Calculated properties

| Formula | Symmetry | Case | lab value | Method | Result |
|---|---|---|---|---|---|
| Cs₂AgSbCl₆ double perovskite | Fm-3m | - | volume 30.32 Å³/atom (213 K, diffraction) | optB88-vdW | volume 30.6 Å³ per atom |
| SrCrO4 | P21/c | - | - | r2SCAN+rVV10 | E_coh 5.44 eV atom⁻¹ |
| LaIn₃ | Pm-3m | - | - | revPBE | volume 28.3 Å³ per atom |
| rock salt BaTe | Fm-3m | - | - | revPBE | calculated direct band gap 2.15 eV |
| Pd2Si | P-62m | - | a = 6.496, c = 3.433 Å (Fe2P type) | DFT (r2SCAN) | lattice parameter a 6.472 Å; cell parameter along the c axis 3.522 Å |
| cubic Laves phase ZrMo₂ | - | - | volume 18.36 Å³/atom (diffraction) | DFT (PBEsol) | volume 17.8 Å³ per atom |
| Sr₂CaWO₆ | P2₁/c | - | volume 13.84 Å³/atom (293 K, diffraction) | rVV10 | volume 14.2 Å³ per atom |
| V | Im-3m | - | shear modulus 47.1 GPa, Young's modulus 127.6 GPa (A2), Poisson's ratio 0.37 (polycrystal, 295 K), C11 230.9 GPa (bcc, 298 K), C12 118.7 GPa (cubic, single crystal, 300 K) | vdW-DF3-opt2 | shear modulus (isotropic average) 28.8 GPa; E (polycrystalline average) 82.3 GPa; ν (polycrystalline) 0.428; c11 281 GPa; c12 146 GPa; c13 146 GPa |
| zircon-type TmPO₄ | - | - | Young's modulus 162 GPa (polycrystal, 98% dense), Poisson's ratio 0.303 (polycrystal, 98% dense) | B3LYP | shear modulus (isotropic average) 72.5 GPa; E (polycrystalline average) 187 GPa; ν (polycrystalline) 0.292; c11 275 GPa; c12 29.2 GPa; c13 101 GPa |
| Tm2S3 | Ia-3 | - | - | PBE+D3 | formation energy per atom -2.16 eV atom⁻¹ |
| VOCl | Pmmn | - | formation enthalpy -144 kcal/mol (298 K) | r2SCAN+D3 | formation energy per atom -2.22 eV atom⁻¹ |
| NaBO₂ | R-3c | - | - | DFT (LDA) | calculated direct band gap 4.29 eV |
| Cs2HgSn3Se8 | P212121 | on the r2SCAN+rVV10 structure | band gap 1.96 eV (orthorhombic) | HSE06 with spin-orbit coupling | calculated direct band gap 1.79 eV |
| Ba₂YInTe₅ | Cmc2₁ | - | a = 4.514, b = 20.087, c = 14.093 Å (153 K, diffraction, on the paper's own axes) | SCAN | lattice parameter a 4.562 Å; cell length b 20.446 Å; cell parameter along the c axis 14.270 Å |
| CeIr2 | Fd-3m | - | - | hybrid DFT (HSE06) | spin moment per Ce atom 1.01 Bohr magnetons |
| CaCu5-type LaNi₅ | - | - | - | vdW-DF2 | magnetization M 0.24 Bohr magnetons per atom |